Compound & Space group & Case & Functional & Remark & Calculated band-gap energy [eV] & experiment \\
\hline
monoclinic ZnCu$_{2}$GeSeSTe$_{2}$ & #8 & at the lattice parameters of Cu$_{2}$ZnSiSeSTe$_{2}$ & HISS & doubtful & 0.84 & - \\
LaCo2B2 & I4/mmm & at 6 GPa & r²SCAN+SOC & - & 0.00 & LaCo2B2 (I4/mmm) at ambient pressure: band gap = 0 eV (metallic, no gap) \\
hexagonal AlAuZr & #194 & under uniaxial strain of +3% in the [11-20] direction & HSEsol & - & 0.00 & - \\
alpha-O & C2/m & at 4.5 GPa & HSE06+D3 & - & 3.36 & - \\
monoclinic Nb$_{2}$La$_{5}$O$_{12}$ & #12 & - & HSE06 & doubtful: a missing or small moment may come from starting with too little spin, or none & 0.00 & - \\
Mg2HgZnTe4 & Pmm2 & +1.6% biaxial strain in the (100) plane & PBE0 & - & 2.28 & - \\
Li2InGaO4 & I-4 & at 3 GPa & GLLB-SC & - & 4.80 & - \\
Pb2ZnO2Br2 & C2/m & on the lattice of Pb2ZnO2I2 & M06-SX & - & 3.65 & - \\